[r2SCAN] Ba₃LaTl₄ (space group P4/mmm), (104) slab: specific surface energy = 0.54 J/m^2
[r2SCAN+U] Zn₃Ni₃Sb₄O₁₆ (space group P2₁/c): modulus of rigidity (G) = 68 GPa, modulus of elasticity in tension = 171 GPa
[r2SCAN] ZrCuSiAs-type LaZnAsO (space group P4/nmm): κ_L along a at room temperature (BTE, r2SCAN) = 7.67 W/(m K), b-axis lattice thermal conductivity at room temperature from the Boltzmann transport equation with r2SCAN = 7.67 W/(m K), c-axis κ_lat at room temperature from first-principles Boltzmann transport (r²SCAN) = 3.16 W/(m K), phonon mean free path at 50% cumulative lattice thermal conductivity at room temperature (BTE, r2SCAN) = 22.1 nm, isotopically pure average lattice thermal conductivity at room temperature (r2SCAN, BTE) = 6.22 W/(m K), Γ_4ph/Γ_total of heat-carrying phonons at room temperature (r2SCAN, BTE) = 6.8 %
[r2SCAN+rVV10] BaAu₂SnS₄ (space group C222₁): modulus of rigidity (G) = 15 GPa, modulus of elasticity in tension = 41 GPa
[r2SCAN] NaNbO₃ (sodium niobate) (space group Pnma): atomic volume = 11.7 Å³/atom [experiment: NaNbO3 (Pbcm): volume 11.89 Å³/atom (diffraction)]
[r2SCAN+U] Li4Sn5O12 (space group C2/c): net magnetic moment μ = 0.00 μB/atom
[r2SCAN+U] Hg₂NiTeO₆ (space group R-3) (remark: with spin-orbit coupling): energy above the convex hull of competing phases = 43 meV per atom
[r2SCAN] MgCdZn₂S₄ (space group Pc): modulus of rigidity (G) = 25 GPa, modulus of elasticity in tension = 68 GPa